the titanium niobium nitride TiNbN2 (P2/m, monoclinic) was studied in PBEsol, where its density of electronic states g(E) within roughly 0.4 eV on either side of the Fermi level equals 0.414 states/eV per atom.
BaCaZrTiO6 (F-43m, cubic) was studied in PBE, where its E_f equals -3.12 eV per atom.
Within r2SCAN, ordered W0.5Mo0.5O3 (P21, monoclinic) (uniaxial [100] strain of +0.75%) (remark: doubtful: the cells may differ in a second way, such as a distortion that only some of them made, so their differences needn't come from the stated change) is found to have a hole effective mass (harmonic mean over directions) of 1.653 mₑ and a strain-induced change in total energy of -0.432 meV/atom.
Within PBE, B2 RuAl (Pm-3m, cubic) is found to have a V/N of 13.6 Å^3/atom. Experimentally, it has a volume of 13.39 Å³/atom (diffraction).